Q: What does r2SCANh give for Tb3GaO6 (space group Cmc2_1) (remark: without LO-TO splitting)?
A: The highest optical phonon frequency at Γ is 685 cm⁻¹.

Q: What does r²SCAN give for PrNi (space group Cmcm)?
A: The ΔEf is -0.2 eV per atom.
Experiment gives it a formation enthalpy of -0.2912 eV/atom (powder, high-temperature direct synthesis calorimetry).

Task: estimate the r²SCAN result for the (11-2) surface of Ce5Ti2O12 (space group C2/m).
Answer: surface formation energy 0.8 J/m2

Task: estimate the r²SCAN result for Sc2Mn3Al (space group C2).
Answer: density ρ 4.41 g/cc, energy relative to competing phases 11 meV atom⁻¹, cohesive energy per atom 3.82 eV per atom and electronic density of states at the Fermi level N(EF) 0.97 per eV per atom

Task: estimate the Boltzmann equation in PET-MAD, on a structure that the potential relaxed and DFT didn't result for pyrochlore Lu2Sn2O7 (temperature: 300).
Answer: average phonon thermal conductivity at 300 K from Boltzmann transport with an ML potential 3.25 W/mK, lattice thermal conductivity (LTC) along the highest-LTC direction, MLFF-based BTE, 300 K 3.25 W/mK, LTC in the most thermally resistive direction at 300 K from the phonon Boltzmann equation with MLIP force constants 3.25 W/mK, κL anisotropy (max/min) at 300 K from the phonon BTE with an ML potential 1.00, isotopically pure mean κL at 300 K (MLIP, BTE) 3.26 W/mK and MLIP-BTE average phonon linewidth normalized by frequency at 300 K 3.33 %

Q: What does r²SCAN give for MnCoCuGe2 (space group P3m1)?
A: The modulus of rigidity (G) is 64 GPa and the Young's modulus (Y) is 164 GPa.

Q: What does r²SCAN give for Sr3CaPd (space group Cm)?
A: The computed band gap Eg is 0.0 eV.

Q: What does r2SCAN+rVV10 give for CuIn2PS2 (space group I-4m2)?
A: The ΔEf is -0.5 eV per atom.

Task: estimate the r²SCAN result for U2Co3Si (space group P6_3/mmc).
Answer: modulus of rigidity (G) 85 GPa and Young's modulus (Y) 220 GPa

Task: estimate the r²SCAN result for cubic NbC.
Answer: ħω_p (r²SCAN) 7.66 eV, r2SCAN square-wire resistivity ρ (w = 8 nm, T = 300 K) 28.3 μΩ cm, r2SCAN electron-phonon resistivity at 77 K in the Ziman approximation 3.00 μΩ cm, Drude relaxation time at 300 K (r2SCAN) 3.6 fs, temperature coefficient of the phonon-limited resistivity at 300 K in r2SCAN 0.400 % per K and r2SCAN electrical resistivity anisotropy ratio (max/min) 1.00

Q: What does HSE06 give for Ti(CO3)2 (space group Pa-3)?
A: The computed direct band gap is 3.83 eV.

Q: What does r²SCAN give for the (01-11) facet of Ba3MgTaNbO9 (space group P3m1)?
A: The surface formation energy is 1.2 J/m2.

Task: estimate the r²SCAN result for AuSi (space group Cmcm).
Answer: upshift of the highest-wavenumber Raman line at 1% compressive linear strain 4.97 cm⁻¹

Q: What does r²SCAN give for Sc2FeSi2 (space group C2/m)?
A: The ΔEf is -0.7 eV per atom.

Task: estimate the r2SCAN+rVV10 result for rhombohedral Bi2Te3 (space group R-3m).
Answer: density ρ 7.59 g/cc and cohesive energy per atom 2.79 eV per atom
Measurements on it find a density of 7.642 g/cm³ (tellurobismuthite) and a cohesive energy of 2.34 eV per atom (heats of formation).

Task: estimate the r²SCAN result for Ta5W2 (space group I4/mmm).
Answer: hyperbolic window width ΔE 0.00 eV, metric chroma (C*) 1, CIELAB lightness 75, redness (a*) 0.00, b* value 0.0 and plasma energy (minimum over polarisation directions) 6.28 eV

Task: estimate the r²SCAN result for Mg3ZnSe4 (space group Pmn21) (temperature: 300).
Answer: κL along the highest-κ direction at 300 K (r2SCAN, BTE) 12.43 W/mK, r2SCAN-BTE orientationally averaged lattice thermal conductivity at 300 K in the isotopically pure limit 12.94 W/mK, four-phonon contribution to the total scattering rate of heat-carrying phonons at 300 K (r2SCAN) 15.3 %, phonon mean-free-path at a normalised accumulated thermal conductivity of 0.5 at 300 K (Peierls–Boltzmann equation, r²SCAN) 120.9 nm, κ_lat along the a axis at 300 K from the phonon Boltzmann equation in r2SCAN 12.14 W/mK and r2SCAN lattice thermal conductivity κL in the b direction at 300 K from the phonon Boltzmann equation 12.17 W/mK

Task: estimate the r2SCAN+rVV10 result for SbTe (space group Fm-3m).
Answer: compression modulus 58 GPa

Task: estimate the r2SCAN+rVV10 result for Hg2TeO5 (space group Pna2_1).
Answer: compression modulus 97 GPa

Q: What does ensemble Monte Carlo (on r2SCAN's valleys corrected by HSE06) give for ordered CuIn0.5Al0.5Se1.5S0.5 (space group P1)?
A: The drop in electron drift velocity from its peak to its value at twice the peak field is 25 %, the peak drift velocity vp of electrons is 1.73 10⁷ cm/s, the field required for 90% of maximum electron velocity is 17 kV/cm, the electron drift mobility in the field direction from Monte Carlo simulation is 1200 cm²/(V s), the electric field at peak electron drift velocity is 24 kV/cm and the mean electron energy ⟨E⟩ (F = 100 kV/cm) is 0.677 eV.

Q: What does r²SCAN give for CaMgZnAs2 (space group P3m1)?
A: The volume is 22 Å³ per atom.

Q: What does r²SCAN give for Mn2CrO6 (space group P-31m)?
A: The volume is 9 Å³ per atom.

Task: estimate the r2SCAN, with independent particles result for Ba11Cd8Bi14 (space group C2/m) (gap: HSE06).
Answer: thickness for OD 3 at 193 nm 64 nm, film refractive index at 193 nm 0.89 and imaginary part of the film's refractive index at 193 nm 1.77

Task: estimate the r2SCAN+rVV10 result for V2O5 (space group Pnma).
Answer: ΔEf -2.5 eV per atom
Experimentally, V2O5 (Pmmn) has a formation enthalpy of -373 kcal/mol (298 K).

Q: What does r2SCAN+U give for crednerite (CuMnO2)?
A: The maximum zone-center phonon frequency without the nonanalytic correction is 680 cm⁻¹, the strongest IR peak intensity normalized to the sum of all IR intensities is 57 %, the integrated intensity of the strongest infrared band is 1185 km/mol per formula unit, the volume-normalized sum of all IR mode intensities is 45.21 km/mol per Å³ and the position of the strongest IR band is 510 cm⁻¹.
Measurements on CuMnO2 (C2/m) find a highest zone-centre phonon of 688.7 cm⁻¹ (powder, Raman scattering).

Task: estimate the PBEsol result for Sc2WC2 (space group C2/m).
Answer: electrical resistivity of a square nanowire 8 nm wide at 300 K 44.1 μΩ cm

Task: estimate the HSE06 result for Ca4SiN4 (space group P2_1/c).
Answer: computed band gap Eg 2.5 eV

Task: estimate the r²SCAN result for MgNiGe2O6 (space group R3).
Answer: volume 10 Å³ per atom

Q: What does r2SCAN+rVV10 give for scheelite-type ThGeO4?
A: The computed band gap Eg is 4.9 eV.

Task: estimate the r2SCAN with independent particles and HSE06's gap, at long wavelengths result for BaAl(BO3)F2 (space group P-62c).
Answer: static birefringence Δn (IPA) 0.031 and index of refraction n(λ → ∞) at the independent-particle level 1.62

Task: estimate the r²SCAN result for Ni3Sn-type La3Al (space group P63/mmc).
Answer: ΔEf -0.3 eV per atom

Task: estimate the r2SCAN+rVV10 result for Sc2S3 (space group Fddd).
Answer: compression modulus 64 GPa